Formula  Symmetry  System  Method  Remark  Cell volume per atom [A^3/atom]  experiment
Pt8Pb  I4/mmm  -  DFT-r2SCAN  -  16.1  -
Ba5Ga6  P-6m2  -  SCAN+rVV10  -  29.9  -
C14H24Si2  C2/m  -  rVV10  doubtful: two programs disagree under rVV10  9.3  volume 10.27 Å³/atom (173 K, diffraction)
MAX-phase Cr2AlC  -  -  DFT-PBEsol  -  10.8  -
87R-SiC  -  uniaxially strained by +0.75% along [1-100]  Tersoff (force field)  -  10.4  unstrained SiC (R3m): volume 10.36 Å³/atom (diffraction)
C6H6N4O2  P-1  P = 4 GPa  r²SCAN+D3(BJ)  doubtful: the cell isn't fully relaxed  7.8  C6H6N4O2 (P-1) at ambient pressure: volume 9.31 Å³/atom (153 K, diffraction)
In6N5As  P31m  uniaxially strained by -0.8% along [11-20]  BEEF-vdW  -  18.0  -
AlNi  C2/m  -  DFT-r2SCAN  -  12.6  AlNi (Pm-3m): volume 11.96 Å³/atom (diffraction)
SrPdAgAsSb  P4/nmm  -  MS-B86bl  -  23.0  -
Au2CO3  P21/m  -  DFT-r2SCAN  -  13.7  -
BaZrN2  R-3m  -  DFT-r2SCAN  -  15.9  -
Ag5Al4  I4/mmm  -  DFT-PBEsol  -  16.1  -